calcium thioaluminate (CaAl2S4) [R-3m] | GW (G0W0 from r2SCAN) | theoretical bandgap energy: 3.5 eV [measured: CaAl2S4 (Fddd): optical gap 4.83 eV (at 13 K, by optical absorption, on a single crystal)]
Ta2W2Ag [I4/mmm] | HSE | theoretical bandgap energy: 0.0 eV
SrSc2S4 [I422] | HSE | theoretical bandgap energy: 2.8 eV
white tin (tin), biaxially strained by +2.4% in the (100) plane, cell otherwise fixed | HSE | theoretical bandgap energy: 0.0 eV [measured: unstrained Sn (I41/amd): band gap 0 eV (a metal, no gap)]
rocksalt indium nitride [Fm-3m], ε = +3% along [110], all other strain components zero | MS-B86bl | theoretical bandgap energy: 0.0 eV [measured: InN (phase not stated): band gap 0.7 eV (298 K, low doping, approximate)]
germanium diselenide (GeSe2) [P3_121] | B1WC | theoretical bandgap energy: 2.1 eV [measured: GeSe2 (amorphous): optical gap 2.2 eV (optical absorption)]
Al5Si [Cmmm] | HSE | theoretical bandgap energy: 0.0 eV
In2Al2PSb3 [Pmm2], at the lattice parameters of In2Al2AsSb3 | r2SCAN+SOC | theoretical bandgap energy: 0.5 eV
BaAuSn [P63/mmc], -0.75% biaxial strain in the (11-20) plane | r2SCAN+SOC | theoretical bandgap energy: 0.0 eV
Pb2MgS3 [P-3m1] | rev-vdW-DF2 | theoretical bandgap energy: 0.4 eV
ZrW2Si2 [P4/mbm] | vdW-DF-cx | theoretical bandgap energy: 0.0 eV
Sr2IrCuN2 [Pmmm], at the lattice parameters of Ca2IrCuN2 | HSE | theoretical bandgap energy: 0.0 eV
NaAgS [P6_3/mmc] | HSE | theoretical bandgap energy: 1.0 eV
BeAg2SnTe4 [I-42m] | MS-B86bl | theoretical bandgap energy: 0.0 eV
CoNi2AgAl4 [P4/mmm] | r²SCAN | theoretical bandgap energy: 0.0 eV
normal spinel Zn2SnO4 [Fd-3m], on the lattice of Zn2PbO4 | GGA-PBEsol | theoretical bandgap energy: 0.3 eV
Ga2SiSe [I-42d] | r2SCAN0 | theoretical bandgap energy: 2.6 eV
hexagonal-diamond germanium [P6_3/mmc] | M06 | theoretical bandgap energy: 0.9 eV
Al2SeS [P2/m] | RS-DDH | theoretical bandgap energy: 2.4 eV
InGaSe3 [Cc] | HSEsol | theoretical bandgap energy: 1.8 eV
L12 zirconium trialuminide [Pm-3m], at the lattice parameters of ZrPt3 | HSE | theoretical bandgap energy: 0.0 eV [measured: unstrained ZrAl3 (tetragonal, I4/mmm): band gap 0 eV (a metal, no gap)]
γ-tellurium dioxide, shear strain of +4.5% between the [010] and [001] directions | HISS | theoretical bandgap energy: 4.8 eV [measured: unstrained TeO2 (P41212): band gap 3.58 eV (powder, 295 K, diffuse reflectance)]
CaZnGa2 [R-3m] | DFT-LDA | theoretical bandgap energy: 0.0 eV
Mg2ZnO3 [I4/mmm], +2.4% uniaxial strain along [110] | GW (G0W0 from r2SCAN) | theoretical bandgap energy: 4.8 eV